First-principles data

Within DD-PBE0, an Ir atom occupying a Sn lattice site (Ir(Sn)) in rutile tin dioxide (P4₂/mnm) (1 in 8) is found to have a calculated max. energy gap near E_F of 2.486 eV, a calculated highest occupied to lowest unoccupied eigenvalue gap of 2.486 eV, a net magnetic moment of the simulation cell (spin only) of 1 μB and a largest atomic spin magnetic moment of 0.602 μB. As measured, undoped SnO2 (P42/mnm) has a band gap of 3.6 eV (300 K, optical). Within HSE12s, a (010) slab of K₂W₂O₇ (potassium ditungstate) (P2₁/c) (13.7 Å film) is found to have an ionization energy of 6.70 eV. Within r²SCAN, Hf₂MoPb (P4/mmm) is found to have a volume of 20.3 Å^3/atom. the (001) NbNi₂ surface (I4/mmm) (3.9 Å film) was studied in LDA, where its mean density of states in a window of roughly ±0.2 eV centred on E_F equals 1.589 states/eV per atom. ZrRu₃C (R3̄m) was studied in r²SCAN, where its length of lattice vector a equals 5.761 angstrom, its c lattice constant equals 7.062 angstrom, its crystal density equals 9.974 g cm⁻³, its avg. NN distance r_NN equals 2.206 angstrom and its mean interatomic distance between zirconium and its 12 nearest neighbouring atoms equals 2.881 angstrom. Pd₂Cu₃Ag₂ (Cm) was studied in SOGGA, where its volume equals 13.7 Å^3/atom. Within rigid-ion Morse (force field), melilite-type strontium magnesium disilicate is found to have a volume of 14.5 Å^3/atom. As measured, it has a volume of 13.81 Å³/atom (293 K, diffraction). Within AM05, a slab model of the (112̄0) surface of KPtF₆ (potassium hexafluoroplatinate(V)) (about 7 Å thick, with Cl for the outermost F) (remark: doubtful: the average over energy may be far from the value at the Fermi level itself, and can even change the other way) is found to have a mean density of states in a window of roughly ±0.2 eV centred on E_F of 0.702 states/eV per atom. Within vdW-DF2, the neutral C interstitial (Cᵢ) in HfZr₂Ti₃N₆ (P2/m) (24-atom cell, from the pure elements) (remark: doubtful: it includes the strain energy of another functional's geometry) is found to have a defect formation energy of 4.38 eV. Neutral interstitial Pt (Ptᵢ) in SrLaPt₂P₂ (P6₃/mmc) (48-atom cell) was studied in HISS, where its mean density of states in a window of roughly ±0.4 eV centred on E_F equals 0.200 states/eV per atom. Within WC, a neutral As antisite on the Sb site (As(Sb)) (site 2 of 2) in Ga₇P₄AsSb₂ (Cm) (28-atom cell, from the pure elements) (remark: doubtful: it includes the strain energy of another functional's geometry) is found to have a defect formation energy of -0.52 eV. Within PBEsol+SOC, A15 V3Pd (Pm-3n) is found to have a calculated E_g of 0.00 eV. Measurements on V3Pd (Pm-3n) find a band gap of 0 eV (A15, a metal, no gap). Within EV93, the (010) Sc₆PtSe₅ surface (C2/m) (17.2 Å film) is found to have a mean density of states in a window of roughly ±0.2 eV centred on E_F of 0.344 states/eV per atom. the (100) MgPt₅Ag₂ surface (I4/mmm) (9.8 Å film) was studied in vdW-DF3-opt1, where its mean density of states in a window of roughly ±0.2 eV centred on E_F equals 0.760 states/eV per atom. Within rVV10, a sheet of Y2O2BrI (P4mm) (1 layer) is found to have a CBM effective mass of 0.40 m_0. Within HSE06, Ba₂SbSnP (P2₁/m) is found to have a heat of formation of -0.92 eV atom⁻¹. the (100) CaMnOS surface (Cmc2₁) (5.6 Å film) was studied in HSE06 (remark: not the ground state), where its surface formation energy equals 0.85 J/m^2. Ta substituting for Ti (site 2 of 2) in Ti3VC3 (Cmcm) (1 in 12) was studied in HSE06, where its mean density of states in a window of roughly ±0.4 eV centred on E_F equals 0.256 states/eV per atom. Within PBEsol, the (100) surface of YbNi2P2 (I4/mmm) (5.8 Å film) is found to have a mean density of states in a window of roughly ±0.2 eV centred on E_F of 1.570 states/eV per atom. Within r²SCAN, NbPtCu₃Ni (R3m) is found to have a crystal density of 11.73 g cm⁻³, an avg. NN distance r_NN of 2.508 angstrom, a length of lattice vector a of 4.756 angstrom, a c lattice constant of 11.65 angstrom, a mean interatomic distance between copper and its 6 nearest neighbouring atoms of 2.378 angstrom and a mean interatomic distance between nickel and its 6 nearest neighbouring atoms of 2.378 angstrom. CrFe₃Sb₄ (P3̄m1) was studied in HSEsol, where its net spin moment equals 1.41 μ_B/atom. Within r²SCAN, the (010) Ca₃Ga₂Ge₂ surface (Immm) (4.4 Å film) is found to have a surface formation energy of 0.97 J/m^2. An In atom occupying a Hg lattice site (In(Hg)) in HgZn₂S₂Te (Imm2) (1 in 5) was studied in r²SCAN, where its length of lattice vector a equals 4.046 angstrom, its cell parameter along the b axis equals 12.62 angstrom, its c lattice constant equals 5.722 angstrom, its average bond length at the dopant site (4 nearest neighbors) equals 2.767 angstrom and its change in average atomic volume equals 0.716 %. A neutral Al antisite on the Co site (Al(Co)) in CoAl₁₁ (P3̄m1) (48-atom cell) was studied in PBEsol+DMFT, where its largest paramagnetic-state d-shell local moment at long times equals 0.277 μB and its largest instantaneous d-shell magnetic moment equals 1.382 μB.